Calculated properties

Task: estimate the DFT (PBEsol) result for orthorhombic C2PbSi2Sn (space group Imm2, #44) (at 3 GPa).
Answer: density of states within about 0.2 eV of the Fermi level 0.169 states/eV per atom

Q: What does DFT (PBEsol) give for orthorhombic Sc2O3 (scandium oxide) (space group Pna21, #33)?
A: The computed smallest direct gap is 4.264 eV.
Measurements on Sc2O3 (cubic, Ia-3) find a band gap of 6.0 eV.

Task: estimate the PET-OMat-S (machine-learned potential) result for trigonal intermetallic Co10NiPd (space group P3m1, #156).
Answer: energy of formation 0.03 eV per atom

Q: What does DFT-LDA give for B2 AlRh (at 7.5 GPa)?
A: The density of states within about 0.2 eV of the Fermi level is 0.251 states/eV per atom and the mean Fermi velocity is 5.913 10⁵ m/s.

Q: What does rSCAN give for hexagonal CuMgO2 (copper magnesium oxide) (space group P-6m2, #187)?
A: The density of states within about 0.2 eV of the Fermi level is 0.411 states/eV per atom and the mean Fermi velocity is 3.168 10⁵ m/s.

Q: What does DFT (PBE) give for hexagonal intermetallic Ti12In2TlSn (space group P-6m2, #187) (+0.75% uniaxial strain along [0001]) (remark: doubtful: it includes the strain energy of another functional's geometry)?
A: The energy relative to the unstrained cell is -1.614 meV/atom.

Task: estimate the PET-OMat-S (machine-learned potential) result for cubic As4Ge3 (space group P-43m, #215).
Answer: volume 24.2 Å³ per atom

Task: estimate the DFT (PBEsol) result for LuN (space group Fm-3m).
Answer: volume 13.0 Å³ per atom
Experiment gives it a volume of 13.53 Å³/atom (diffraction).

Q: What does HSEsol give for rhombohedral NaCuNb2O6 (sodium copper niobium oxide) (space group R3, #146)?
A: The computed band gap is 2.03 eV.

Q: What does DFT (PBE) give for Li2F (space group P-3m1) (on the lattice of Ag2F)?
A: The mean distance to the nearest neighbour is 2.156 Å and the mean distance from the Li site to its 3 nearest neighbours is 2.156 Å.

Q: What does DFT-LDA give for shandite (Ni3Pb2S2) (+1.5% biaxial strain in the (0001) plane)?
A: The energy relative to the unstrained cell is 3.352 meV/atom and the mean in-plane stress, positive in tension is 1.949 GPa.

Q: What does PBE+rVV10L give for Ag2ZnSnS4 (space group I-4)?
A: The computed band gap is 0.45 eV.

Q: What does DFT (PBEsol) give for rhombohedral KInS2 (potassium indium sulfide) (space group R-3m, #166) (+1.5% biaxial strain in the (0001) plane)?
A: The lowest optical phonon at the zone centre (negative if imaginary) is 94.97 cm⁻¹, the mean electronic relative permittivity is 5.657, the long-wavelength refractive index (mean over directions) is 2.378 and the birefringence (extraordinary less ordinary index) is -0.379.

Q: What does DFT-LDA give for monoclinic B6N5P (space group Cm, #8)?
A: The computed band gap is 0.00 eV.

Q: What does HSEsol give for tetragonal ZrCoAs (zirconium cobalt arsenide) (space group P42/mmc, #131)?
A: The computed band gap is 0.00 eV.

Task: estimate the DFT (PBE) result for LaAl2BiO6 (space group R32).
Answer: hole mass (harmonic mean over directions) 1.764 m_e

Q: What does r2SCAN meta-GGA give for orthorhombic intermetallic AlWNb (space group Imm2, #44) (at 16 GPa)?
A: The density of states within about 0.2 eV of the Fermi level is 0.336 states/eV per atom and the mean Fermi velocity is 5.296 10⁵ m/s.

Task: estimate the rigid-ion Morse (force field) result for orthorhombic Ba2ZrTiO6 (barium zirconium titanium oxide) (space group Amm2, #38) (+1.5% biaxial strain in the (001) plane) (remark: doubtful).
Answer: volume 14.1 Å³ per atom

Task: estimate the DFT (PBEsol) result for tetragonal intermetallic Ta2Cu (space group P4/mmm, #123).
Answer: density 13.49 g/cm³, mean distance to the nearest neighbour 2.572 Å, lattice constant a 4.157 Å, lattice constant c 3.031 Å and mean distance from the Ta site to its 4 nearest neighbours 2.572 Å

Q: What does DFT (PBE) give for rhombohedral KLiNb2O6 (potassium lithium niobium oxide) (space group R3m, #160) (R3m order with 40% unlike pairs)?
A: The energy relative to the R3 order is 270.8 meV/atom.

Q: What does DFT-LDA give for rhombohedral InGa2AlSe6 (indium gallium aluminum selenide) (space group R3, #146) (-1% uniaxial strain along [0001])?
A: The volume is 21.4 Å³ per atom.

Q: What does DFT (PBEsol) give for NaCuCl2 (space group R-3m) (on the lattice of NaCuBr2)?
A: The mean electron mass is 0.34 electron masses.

Task: estimate the SevenNet-0 (machine-learned potential) result for rhombohedral C2SiSn (space group R3m, #160) (remark: without LO-TO splitting).
Answer: top optical phonon 713 cm⁻¹

Q: What does PET-MAD-S 1.6 (machine-learned potential) give for rhombohedral intermetallic Y3Pd4 (space group R-3, #148)?
A: The volume is 20.7 Å³ per atom.